Simulation summary

DFT-PBE predicts that V_Al (q = 0) (site 1 of 3) in triclinic Zn₂InAl₃O₈ [P1] (28-atom simulation cell, with respect to the elemental phases) has a formation energy E_f of 11.03 eV.

DFT-PBE gives monoclinic BaHfGe₂Cl [Cc] a DOS within ~0.4 eV of EF of 0.389 states/eV per atom.

DFT-r2SCAN gives V_Si (q = 0) in willemite-II trisilicon tetranitride (28-atom supercell) an average outward relaxation of the first-neighbor shell around the defect of 0.132 Å and a max. displacement of host atoms of 0.151 Å.

rev-vdW-DF2 gives Nb_Mo (next to 6 Te) in trigonal ordered MoS₀.₅Te₁.₅ [P3̄m1] (1 out of 12) (remark: doubtful) a substitutional energy of -0.46 eV.

DFT-PBEsol gives Sn5Ge2Si5 [Pmm2] a length of lattice vector a of 4.169 Å, a b-axis lattice constant of 4.202 Å and a c-axis lattice parameter of 17.85 Å.

DFT (LDA) predicts that a (111) slab of cubic diamond (carbon) (H-passivated thin film, t = 18.6 Å) has an ionization potential (IP) of 3.71 eV.

PBE+D3(BJ) gives Cl_S (site 2 of 3) in trigonal WMoS₃Se [P3m1] (8.33% Cl doping) a theoretical largest energy gap near the Fermi level of 0.491 eV and a theoretical E_gap (HOMO-LUMO) of 0.000 eV.

WC predicts that V_Al (q = 0) (6-fold site) in monoclinic GaAlO₃ [Cm] (30-atom simulation cell, with respect to the elemental phases) (remark: doubtful: it includes the strain energy of another functional's geometry) has a formation energy E_f of 12.31 eV.

HSE06@PBE gives a (0001) film of lithium metaniobate (LiNbO₃) (approximately 9 Å thick, with Na on the outermost Li sites) an electron affinity (EA) of 0.50 eV.

DFT-r2SCAN gives cubic NbNiSi [F4̄3m] (remark: doubtful) a DOS within ~0.4 eV of EF of 0.802 states/eV per atom.

DFT-PBEsol gives a neutral P vacancy (site 1 of 2) in Al4P3As [Amm2] (32-atom cell) a theoretical largest energy gap near the Fermi level of 0.691 eV and a theoretical E_gap (HOMO-LUMO) of 0.000 eV.

DFT-PBEsol predicts that trigonal TiMoN₂ [P3̄m1] has a DOS within ~0.2 eV of EF of 0.268 states/eV per atom, a Fermi-surface average of vF of 3.672 10⁵ m/s, a G_Hill of 228.0 GPa, a Young's modulus (Voigt–Reuss–Hill average) of 557.7 GPa, a C11 of 558.7 GPa and a C12 of 199.6 GPa.

Experiment gives YN (Fm-3m) a smallest direct gap of 1.45 eV (powder, optical absorption edge). DFT-HSE06 predicts that B1 yttrium(III) nitride has a theoretical Eg^dir of 1.598 eV.

MACE-MPA-0 (machine-learned potential) predicts that a neutral N vacancy (next to 1 Al and 3 B) in AlBN2 [P3m1] (36-atom cell, from the pure elements) has a formation energy E_f of 3.79 eV.

DFT-PBE predicts that a sheet of rhombohedral Ta₂SiS₂ [R3̄m] (1 monolayer) has a WF of 5.07 eV.

DFT-PBEsol predicts that the (11-20) surface of Ge5Si3C2 [R3m] (3.6 Å film) has an ionization potential (IP) of 4.66 eV.

DFT (LDA) predicts that a (111) film of Cu (about 8 Å thick, with Al for the outermost Cu) has a DOS within ~0.2 eV of EF of 0.314 states/eV per atom.

DFT-PBE gives a (100) slab of orthorhombic Ag₃Sn (t_film = 4.9 Å) a γ_surf of 0.59 J m⁻².

revPBE gives Sn4InSb3Se10 [Pm] (remark: doubtful: it includes the strain energy of another functional's geometry) a mixing energy relative to Sn₂Sb₂Se₅ and Sn₂In₂Se₅ in the Cm structure of 2.541 meV atom⁻¹.

SevenNet-l3i5 (machine-learned potential) gives TiPtSi2 [Pmn21] a volume of 14.8 Å³/atom.

DFT-PBE gives V_Zr (q = 0) in rhombohedral Zr₃CN [R3c] (30-atom simulation cell, with respect to the elemental phases) a formation energy E_f of 4.26 eV.

PBE+rVV10L gives Cu substituting for Pb (site 2 of 2) in Pb2ZrTiO6 [P4mm] (1 in 6) a total magnetization of the cell of 0.997 Bohr magnetons and a largest local spin magnetic moment μ_spin of 0.518 Bohr magnetons.

PBE+D3(BJ) predicts that a sheet of ordered Sn₀.₂₅Ge₀.₇₅C has an ionization potential (IP) of 4.74 eV.

PBE+D3(BJ) gives P_Se (site 4 of 4) in trigonal TaSSe [P3m1] (1 out of 12) a length of lattice vector a of 3.362 Å, a c-axis lattice parameter of 23.88 Å, an avg. dopant–NN distance (3 neighbors) of 2.468 Å and a change in cell volume per atom of -1.749 %.

PET-OMat-S (machine-learned potential) gives orthorhombic Cs₂ZrPAs [Immm] (remark: doubtful: it relaxed to a cell whose proportions differ from the given one's by over 8%; without LO-TO splitting) a maximum zone-center phonon frequency (no LO-TO splitting) of 261 1/cm.

PBE+U gives Cl substituting for O in rutile TiO2 [P42/mnm] (1 in 16) a largest local spin magnetic moment μ_spin of 0.384 Bohr magnetons.

rev-vdW-DF2 predicts that Sn2Ge2S3Te [Pm] has a volume of 24.9 Å³/atom.

DFT (LDA) gives a (100) slab of monoclinic IrCoSi₂ [P2₁] (t_film = 9.2 Å) a WF of 4.92 eV.

In experiments on Sn3N4 (Fd-3m), the ionisation energy is 5.9 eV (film). LAK predicts that a (0001) slab of beta-tritin tetranitride (t_film = 6.9 Å) has an ionization potential (IP) of 6.11 eV.

DFT (LDA) gives Sb_Zn in tetragonal zinc selenogallate (ZnGa₂Se₄) [I4̄] (+3% (001) epitaxial strain, dopant fraction 1/5) (remark: doubtful: it includes the strain energy of another functional's geometry) a substitutional energy of 2.42 eV.

AM05 gives a (112̄0) slab of rhombohedral CoCu [R3̄m] (t_film = 4.9 Å) (remark: doubtful: it includes the strain energy of another functional's geometry) a γ_surf of 2.67 J m⁻².

DFT-r2SCAN gives the (001) surface of Ni3In2Bi2 [C2/m] (10.2 Å film) a mean nearest-neighbor separation of 2.575 Å, a slab thickness d between the centres of the outermost atoms of 8.838 Å and a smallest interatomic separation of 2.467 Å.